| Crystal | Space group | Case | Functional | Remark | Result | lab value |
|---|---|---|---|---|---|---|
| half-Heusler IrMnSb | F-43m, #216 | +1.2% uniaxial strain along [001] | DFT (PBEsol) | - | V/N 18 Å³/atom | - |
| SnSrHfTiO6 | Pmm2, #25 | - | DFT (PBEsol) | - | crystallographic density D_x 6.652 g/cm3; average distance from each atom to its closest neighbor 2.028 Å; unit cell dimension a 5.595 Å; lattice constant b 5.610 Å; mean distance between the tin site and the 12 closest atoms 2.848 Å | - |
| ordered Sn0.25Ge0.75S0.5Se0.5 | Pm, #6 | - | rVV10 | - | harmonic average of the effective mass of holes over crystal directions 0.562 m_e | - |
| SnZrGe2Se8 | Pmm2, #25 | - | PBE+D3(BJ) | - | V/N 24 Å³/atom | - |
| MnCuTe2 | P4/mmm | - | DFT (PBEsol) | - | net spin moment 1.0 μB/atom | - |
| ordered In2S1.5Se1.5 | R32, #155 | -2.4% biaxial strain in the (10-10) plane | DFT (PBE) | - | strain-induced change in total energy 7.304 meV per atom; average in-plane normal stress (+ tensile, − compressive) -1.942 GPa | - |
| CdAl4O7 | C2/c, #15 | - | rSCAN | - | V/N 12 Å³/atom | - |
| CsAgFCl | P4/mmm, #123 | - | PET-MAD-S 1.6 (machine-learned potential) | - | lowest ω_opt(Γ) (< 0 if imaginary) -147.9 1/cm | - |
| FeCoB | Cm, #8 | +1.6% uniaxial strain along [010] | DFT (PBEsol) | - | V/N 9 Å³/atom | - |
| In5Al2P2As5 | R3m, #160 | +2% uniaxial strain along [0001], other dimensions held | GFN1-xTB (tight binding) | - | strain-induced change in total energy 2.932 meV per atom; tension-positive uniaxial stress 1.839 GPa | - |
| Ge11Si | Cm, #8 | -0.5% biaxial strain in the (010) plane | PET-OMAD-S (machine-learned potential) | - | strain-induced change in total energy 0.493 meV per atom; average in-plane normal stress (+ tensile, − compressive) -0.710 GPa | - |
| WN | P6_3mc, #186 | - | revPBE | - | electronic DOS in a window of about ±0.2 eV centered on the Fermi energy 0.652 states/eV per atom | - |
| IrO2 | Pa-3 | +1% biaxial strain in the (111) plane | DFT (PBEsol) | - | unit cell dimension a 4.883 Å; crystallographic density D_x 12.79 g/cm3; average distance from each atom to its closest neighbor 1.992 Å; shortest bond length from Ir to its first coordination sphere 1.987 Å; maximum distance from Ir to its first-shell neighbors 2.009 Å; perpendicular strain ε_⊥ along the (111) normal -0.745 % | unstrained IrO2 (P42/mnm): density 11.7 g/cm³ |
| rock-salt CrN | Fm-3m, #225 | - | PET-OMat-S (machine-learned potential) | not the ground state | bulk modulus B_0 200 GPa | bulk modulus 257 GPa (powder, 300 K, synchrotron X-ray diffraction in a large-volume press) |
| ε-GaTe | P-6m2, #187 | - | CHGNet 0.3.0+D3(BJ) (machine-learned potential) | - | V/N 30 Å³/atom | GaTe (C2/m): volume 29.94 Å³/atom (diffraction) |
| Pb2ZrNbO6 | P4/mmm, #123 | +1.2% shear strain between [110] and [001] | DFT (PBEsol) | doubtful: the cells may differ in a second way, such as a distortion that only some of them made, so their differences needn't come from the stated change | electronic DOS in a window of about ±0.2 eV centered on the Fermi energy 0.336 states/eV per atom; strain-induced change in total energy -1.393 meV per atom; shearing stress 0.063 GPa | - |
| ordered W0.5Mo0.5PAs | Cm, #8 | +2% biaxial strain in the (100) plane, other dimensions held | PET-OMAD-S (machine-learned potential) | - | strain-induced change in total energy 13.83 meV per atom; average in-plane normal stress (+ tensile, − compressive) 6.860 GPa | - |
| Al3GaBi4 | P-43m | +1% biaxial strain in the (001) plane | DFT (PBE) | - | V/N 34 Å³/atom | - |
| cubic CsCdCl3 | Pm-3m | -1.5% biaxial strain in the (001) plane | SevenNet-l3i5+D3(BJ) (machine-learned potential) | - | V/N 29 Å³/atom | unstrained CsCdCl3 (Pm-3m): volume 28.12 Å³/atom (diffraction) |
| ordered Ge0.5Si0.5O2 | Cmmm, #65 | - | DFT (PBE) | - | V/N 9 Å³/atom | - |
| AlBN2 | R3m | - | HSE06@PBE | - | calculated smallest valence-to-conduction band gap at the same k-point 5.335 eV | - |
| GaAs | P63/mmc | - | PBEsol+D3(BJ) | - | electronic DOS in a window of about ±0.2 eV centered on the Fermi energy 0.398 states/eV per atom; mean magnitude of the group velocity on the Fermi surface 9.315 10⁵ m/s | - |
| ordered Sc0.25In0.5Al0.25N | P4mm, #99 | - | MS2 | - | harmonic average of the effective mass of holes over crystal directions 0.645 m_e | - |
| Cu6GaSn | Pmm2 | +1.6% biaxial strain in the (001) plane | DFT (PBE) | doubtful: the k-mesh, or the interpolation on it, may be too coarse | electronic DOS in a window of about ±0.2 eV centered on the Fermi energy 0.298 states/eV per atom | - |